Computed values

r2SCAN meta-GGA predicts that the (100) Sr₂CuO₂ClBr surface (I4mm, tetragonal) (5.9 Å film) has an electron work function of 4.5 eV.
DFT (PBEsol) gives the (112̄0) Ti₃VC₂Sb₂ surface (P3m1, trigonal) (4.8 Å film) an electron work function of 4.1 eV.
r2SCAN meta-GGA predicts that the (110) surface of NbCu2Zn3 (P4/mmm) (4.0 Å film) has an electron work function of 4.4 eV.
DFT (PBEsol) predicts that the (001) WPt₂ surface (Cmcm, orthorhombic) (6.8 Å film) has an electron work function of 5.4 eV.
HSE06 hybrid DFT gives the (110) surface of Sc5RuPd4 (P4/mmm) (4.6 Å film) an electron work function of 3.5 eV.
HSE06 hybrid DFT gives the (010) Sr₅Ca surface (Pmmn, orthorhombic) (12.5 Å film) an electron work function of 2.6 eV.
vdW-DF2 predicts that the (100) surface of ZrRu2Si2 (I4/mmm) (8.1 Å film) has an electron work function of 5.0 eV.
MS1 predicts that a (010) surface slab of TiCoNi₂Al₂ (about 12 Å thick (on the ordered crystal's own axes)) has an electron work function of 4.9 eV.
rVV10 gives a freestanding sheet of VSe₂ (Cmce, orthorhombic) (4 layers) an electron work function of 5.5 eV. Experimentally, VSe2 (P-3m1) has a work function of 5 eV (film, 1 layer, 300 K, synchrotron photoemission).
HISS predicts that a (112̄0) surface slab of NiSnBi (about 8 Å thick (on the ordered crystal's own axes), with Pb for the outermost Sn) has an electron work function of 4.3 eV.
vdW-DF-cx gives the (001) VSnS₄ surface (P2₁/c, monoclinic) (12.4 Å film) an electron work function of 4.8 eV.
HSE06 hybrid DFT gives the (112̄0) FeCo₂ surface (P3̄m1, trigonal) (7.9 Å film) an electron work function of 4.8 eV.